{"compound": "BeMgO2", "space_group": "P3m1, No. 156", "method": "PBEsol", "hole effective mass mh* harmonically averaged over directions [mₑ]": 2.955}
{"compound": "TaSnTe4", "space_group": "P3m1, No. 156", "method": "PBEsol", "computed band-gap energy [eV]": 0.00}
{"compound": "ZnSnO3", "space_group": "C2/m", "system": "+2.25% shear strain between [100] and [010]", "method": "HSE06@PBE", "computed band-gap energy [eV]": 2.33, "experiment": "ZnSnO3 (phase not stated): band gap = 3.5 eV (1e+20 carriers per cm³)"}
{"compound": "ZrN", "space_group": "P63/mmc, No. 194", "system": "+0.75% shear strain between [11-20] and [0001]", "method": "LDA", "computed band-gap energy [eV]": 0.00, "experiment": "unstrained ZrN (NaCl type, Fm-3m): band gap = 0 eV (a metal, no gap)"}
{"compound": "B2 TiPd", "space_group": "Pm-3m", "method": "PW91", "density of electronic states g(E) within roughly 0.2 eV on either side of the Fermi level [states/eV per atom]": 1.561, "⟨vF⟩ [10⁵ m/s]": 3.546}
{"compound": "cubic HfO2", "space_group": "Fm-3m, No. 225", "method": "revPBE", "remark": "doubtful: it includes the strain energy of another functional's geometry", "formation energy from the elements [eV/atom]": -3.20, "experiment": "HfO2 (phase not stated): formation enthalpy = -1113 kJ/mol (298 K)"}
{"compound": "Pd6GeSi2", "space_group": "P-6, No. 174", "system": "-2.25% uniaxial strain along [0001], other dimensions held", "method": "PBE", "density of electronic states g(E) within roughly 0.2 eV on either side of the Fermi level [states/eV per atom]": 0.214, "strain energy Es [meV per atom]": 4.420, "longitudinal stress in uniaxial tension (+) or compression (−) [GPa]": -4.228}
{"compound": "WMoO6", "space_group": "P4/n, No. 85", "system": "+2% uniaxial strain along [100]", "method": "PET-OMat-S (machine-learned potential)", "strain energy Es [meV per atom]": 2.254, "longitudinal stress in uniaxial tension (+) or compression (−) [GPa]": 2.409}
{"compound": "AlB2N3", "space_group": "R32", "method": "HSE06@PBE", "computed band-gap energy [eV]": 2.71}
{"compound": "BaSrW2O8", "space_group": "I-4", "system": "+2.25% biaxial strain in the (001) plane, other dimensions held", "method": "PET-OMat-S (machine-learned potential)", "strain energy Es [meV per atom]": 6.936, "⟨σ∥⟩ (tension positive) [GPa]": 2.788}
{"compound": "Sc5PtSb3", "space_group": "P63/mcm, No. 193", "system": "+3% biaxial strain in the (0001) plane", "method": "WC", "density of electronic states g(E) within roughly 0.4 eV on either side of the Fermi level [states/eV per atom]": 0.940}
{"compound": "Y2NiMnO6", "space_group": "P-6m2", "method": "MACE-MPA-0 (machine-learned potential)", "Voigt–Reuss–Hill shear modulus [GPa]": 56.16, "E_Hill [GPa]": 148.6, "elastic constant C11 [GPa]": 193.0, "elastic constant C12 [GPa]": 103.0, "elastic constant C13 [GPa]": 116.0, "elastic constant C33 [GPa]": 211.1}
{"compound": "RbV2O5", "space_group": "Pmmn, No. 59", "method": "r2SCAN+rVV10", "largest on-site spin moment [μB]": 0.587}
{"compound": "TiMoS4", "space_group": "P-6m2, No. 187", "system": "-1.5% biaxial strain in the (0001) plane", "method": "r2SCAN+D3(BJ)", "remark": "doubtful", "density of electronic states g(E) within roughly 0.2 eV on either side of the Fermi level [states/eV per atom]": 0.127}
{"compound": "wurtzite InBi", "method": "PBEsol", "cell volume per atom [A^3/atom]": 37.9, "experiment": "InBi (P4/nmm): volume = 29.88 Å³/atom (diffraction)"}
{"compound": "EuO", "space_group": "Fm-3m, No. 225", "system": "-1% uniaxial strain along [111]", "method": "LAK", "remark": "doubtful", "density of electronic states g(E) within roughly 0.2 eV on either side of the Fermi level [states/eV per atom]": 0.422, "spin polarisation in the vicinity of the Fermi level [%]": 89.43}